Simulation summary

TaNb6MoC4 (#156), neutral Mo-site vacancy (VMo), 48-atom supercell
functional: r²SCAN
density of states within about 0.4 eV of the Fermi level: 0.429 states/eV per atom

Hf4S5Se2Te (#8)
functional: r2SCAN+D3(BJ)
lattice constant a: 25.22 Å
lattice constant b: 3.701 Å
lattice constant c: 6.402 Å

PdN2O6, neutral N-site vacancy (VN) in a sheet, 36-atom supercell
functional: PBEsol+SOC
net spin moment of the cell: 0.999 μB
largest spin moment on one atom: 0.318 μB
largest orbital moment on one atom, in size: 0.005 μB

FeCoPt2(0 1 0) slab (#8), 4.0 Å slab
functional: vdW-DF-cx
density of states within about 0.2 eV of the Fermi level: 1.118 states/eV per atom
spin polarisation near the Fermi level: -68.25 %
largest spin moment on one atom: 3.133 μB

Fe2Pd6Ag, (001)-cut slab, ≈8-Å-thick layer with the outermost Fe substituted by Ni, indices in the ordered crystal's lattice basis
functional: r²SCAN
net moment: 0.5 μB per atom

Ca2LaZn3(1 0 1) slab (#123), 10.3 Å slab
functional: BEEF-vdW
work function: 3.2 eV

alpha-ZrSi
functional: SevenNet-l3i5 (machine-learned potential)
volume: 18 Å³ per atom
measured: volume = 17.41 Å³/atom (diffraction)

KAg3F6 (#65)
functional: GGA-PBEsol
volume: 16 Å³ per atom

ZrPdSi (Pnma), In substituting for Pd, 1 in 8
functional: r²SCAN
calculated gap between filled and empty levels: 0.000 eV

SrNiTeO6 (#149), neutral O-site vacancy (VO), 27-atom host supercell, chemical potentials taken from the elemental phases
functional: r²SCAN
defect formation energy: 2.2 eV

IrPtSn4 (P4/mmm), (101) surface, 14.8 Å film
functional: vdW-DF-cx
density of states within about 0.2 eV of the Fermi level: 0.309 states/eV per atom

Pb3CdSSe3 (#44)
functional: rVV10
remark: doubtful
mean electron mass: 0.22 electron masses

Rb2CoSe2 (#72), neutral interstitial Co (Co_i), 30-atom host supercell, chemical potentials taken from the elemental phases
functional: SevenNet-l3i5 (machine-learned potential)
remark: not the ground state
defect formation energy: 1.3 eV

Ra2TeF2(1 0 0) slab (#139), 4.4 Å slab
functional: r2SCAN+D3(BJ)-ATM
surface energy: 0.5 J/m²

CoAu2CuSn4 (#10), Pt on the Cu site (PtCu), 1 in every 4 substituted
functional: optB88-vdW
remark: doubtful: it includes the strain energy of another functional's geometry
substitution energy: -1.0 eV

Ga5N3As2 (C2)
functional: PBE0
calculated band gap: 2.2 eV